Simulation summary

DFT-PBE predicts that O5 Sb1 Ta1 (I4mm) (remark: doubtful) has a hole mass (harmonic mean over directions) of 1.553 m_e.
DFT-PBE gives Cd1 La2 Si1 (Amm2) (remark: doubtful: the average over energy may be far from the value at the Fermi level itself, and can even change the other way) a density of states within about 0.2 eV of the Fermi level of 1.058 states/eV per atom.
PET-MAD-S 1.6 (machine-learned potential) predicts that copper(I) oxide (Cu2O) (Pn-3m) has a lowest optical phonon at the zone centre (negative if imaginary) of 64.62 cm⁻¹.
MACE-MPA-0 (machine-learned potential) predicts that C3 Ge2 Pb3 Sn2 (P3m1) has an elastic constant C44 of 5.78 GPa, a Poisson's ratio (Hill average) of 0.398, a longitudinal speed of sound in a polycrystal of 3.179 km/s, a transverse speed of sound in a polycrystal of 1.310 km/s and an elastic Debye temperature of 157.1 K.
GFN1-xTB (tight binding) predicts that Hf1 O8 Ti3 (P2/m) (-1.5% biaxial strain in the (001) plane, other dimensions held) has a hole mass (harmonic mean over directions) of 0.795 m_e, an energy relative to the unstrained cell of 4.804 meV/atom and a mean in-plane stress, positive in tension of -5.405 GPa.
CHGNet 0.3.0 (machine-learned potential) gives cubic perovskite SrNbO3 (Pm-3m) a volume of 13.7 Å³ per atom. Experimentally, SrNbO3 (Pnma) has a volume of 13.07 Å³/atom (diffraction).
GW (G0W0 from PBE) predicts that wurtzite ZnS (P63mc) has a calculated smallest direct gap of 3.170 eV. Measurements on it find a band gap of 3.91 eV (2H, 2 K, gap at Gamma).
GFN1-xTB (tight binding) gives bcc silver an elastic constant C11 of 98.57 GPa, an elastic constant C12 of 114.9 GPa and an elastic constant C44 of 45.04 GPa.
DFT-PBE predicts that hafnium germanate (HfGeO4) (P-421m) has a bulk modulus of 202 GPa. In the lab, HfGeO4 (I41/a) shows a bulk modulus of 242 GPa (high-pressure angle-dispersive powder X-ray diffraction).
SCAN gives Hf2 Nb1 O8 Ti1 (Pmmm) (+1.2% biaxial strain in the (100) plane) (remark: doubtful) a density of states within about 0.4 eV of the Fermi level of 0.221 states/eV per atom and a spin polarisation near the Fermi level of 35.39 %.
rigid-ion Morse (force field) predicts that SrAl2TiO6 (Imm2) has a lowest optical phonon at the zone centre (negative if imaginary) of 122.9 cm⁻¹.
DFT-PBEsol gives beta-cobalt (-1.5% uniaxial strain along [110]) a calculated band gap of 0.00 eV. Experiment gives unstrained Co (A1, Fm-3m) a band gap of 0 eV (metallic, no gap).
DFT-PBE gives barium orthotitanate (Ba2TiO4) (I4/mmm) (remark: without LO-TO splitting) a highest zone-center phonon of 491 cm⁻¹.
DFT-PBEsol predicts that Ni3 Pt1 (Imm2) has a volume of 11.8 Å³ per atom.
DFT-PBEsol predicts that Ga1 Mn1 Ni2 (I4/mmm) (+3% uniaxial strain along [100]) has a magnetic moment of 1.02 μB per atom. In experiments on unstrained Ga1 Mn1 Ni2 (phase not stated), the saturation moment per atom is 1.04 μB (ground-state moment).
DFT-PBE gives Al1 Sn2 (I4/mmm) (-4.5% uniaxial strain along [110]) (remark: doubtful) an energy relative to the unstrained cell of -2.923 meV/atom.